Simulation summary

LiV2O5 [Pmn21] was studied in r2SCAN+U, where its energy of formation equals -2.4 eV/atom.
NaAg(CO₃)₂ [#87] was studied in r2SCAN, where its computed band gap equals 1.1 eV.
Within PBE, CaZrSi2O7 [C2] is found to have an energy of formation of -3.1 eV/atom.
Within r2SCAN, Fe₂CoRh [#225] is found to have a lowest plasma frequency of any direction of 6.46 eV, a highest plasma frequency of any direction of 6.46 eV, a root-mean-square Fermi velocity of 5.59 10⁵ m/s, a resistivity times mean free path of 8.8 10⁻¹⁶ Ω m², a resistivity times mean free path, along the best axis of 8.8 10⁻¹⁶ Ω m² and a resistivity times mean free path, along the worst axis of 8.8 10⁻¹⁶ Ω m².
Within PBEsol+DMFT at 600 K, tetragonal LaFeAsO (double counting: following, kelvin: 600) is found to have a magnetic ions' share of the states at the poorer edge of the gap by DMFT, taken as 0 if there is no gap or a wide band sets it of 0.0 %.
anatase-type ZrO2 [I41/amd] was studied in r2SCAN, where its net moment equals 0.0 μB/atom.
EuAu₂InO₄ [#10] was studied in r2SCAN, where its net moment equals 0.8 μB/atom.
Within PBE0, Tl₃TaTe₄ [#217] is found to have a computed least direct gap of 2.82 eV and a density of 7.28 g/cm³.
KCu₃Cl₄ [#121] was studied in r2SCAN+rVV10, where its density equals 3.74 g/cm³, its energy above competing phases equals 93 meV/atom and its cohesive energy equals 3.28 eV/atom.
Sr₄FeRuO₈ [#123] was studied in r2SCAN, where its density equals 5.62 g/cm³, its energy above competing phases equals 27 meV/atom, its cohesive energy equals 5.36 eV/atom and its states at Fermi level equals 0.18 per eV per atom.
KFeO₂ [#15] was studied in r2SCAN+U, where its density equals 2.98 g/cm³.
RbCaBi [Pnma] was studied in HSE06, where its computed band gap equals 1.4 eV.
Lu₄MgCo₂Cd₂ [#10] was studied in r2SCAN, where its energy of formation equals -0.2 eV/atom.
Within HSEsol, MgPo [#216] is found to have a volume of 36 Å³/atom.
Within r2SCAN, Zr2Bi [I4/mmm] is found to have a net moment of 0.0 μB/atom.
LiNbF₆ [#148] was studied in r2SCAN, where its volume equals 13 Å³/atom.
GdLuO3 [Pnma] was studied in r2SCAN, where its largest atomic moment equals 6.85 μB, its magnetisation equals 0.00 T and its lead of parallel spins over the best other order equals -1 meV per magnetic atom.
Within HSE06, SrTiSiO₅ [#15] is found to have a computed least direct gap of 4.60 eV.
Within r2SCAN, NaMnN₂ [#122] is found to have a volume of 13 Å³/atom.
Experimentally, CsSn2Br5 (I4/mcm) has an optical gap of 3.3 eV (powder, diffuse reflectance). Within r2SCAN+rVV10, CsSn₂Br₅ [#140] is found to have a computed least direct gap of 2.82 eV.
Within PBE, antiperovskite Mn₃PtN [#221] is found to have a density of 10.37 g/cm³, an energy above competing phases of -37 meV/atom, a cohesive energy of 4.90 eV/atom and a states at Fermi level of 0.62 per eV per atom.
In experiments on Ag3PS4 (Pmn21), the volume is 21.32 Å³/atom (diffraction). Ag₃PS₄ [#31] was studied in r2SCAN+D4, where its volume equals 21 Å³/atom.
CsCr₂F₆ [#12] was studied in PBE+U, where its net moment equals 0.8 μB/atom.
Within PBE, Os₂ReS₄Cl₃ [#87] is found to have an energy of formation of -0.5 eV/atom.
Within r2SCAN+rVV10, BaRuSi [#129] is found to have a net moment of 0.0 μB/atom.
AgAuBr₄ [#15] was studied in r2SCAN+rVV10, where its energy of formation equals -0.3 eV/atom.
Within r2SCAN, Cd₄Bi₅ [#166] is found to have a net moment of 0.0 μB/atom.
K2RhO3 [Cmcm] was studied in r2SCAN, where its mass that the first step gives off as O2 equals 2.3 %.
CsKTa₂S₆ [#156] was studied in r2SCAN+rVV10, where its density equals 4.59 g/cm³ and its cohesive energy equals 4.99 eV/atom.
Gd3CTeBr2 [I4122] was studied in r2SCAN+rVV10, where its spin polarisation of a current along its best direction equals 0.0 %, its largest altermagnetic splitting equals 0.00 eV, its mean altermagnetic splitting equals 0.000 eV and its lead of the best altermagnetic order over the best other equals -10.3 meV per magnetic atom.
Within HSE06, Sr4GeO6 [R-3c] is found to have a computed least direct gap of 4.53 eV, a density of 5.41 g/cm³ and an energy above competing phases of 99 meV/atom.
Experiment gives ZnP2O6 (amorphous) a density of 2.88 g/cm³ (melt-quenched glass). Within PBE0, ZnP2O6 [C2/c] is found to have a computed least direct gap of 7.61 eV, a density of 3.42 g/cm³ and an energy above competing phases of 10 meV/atom.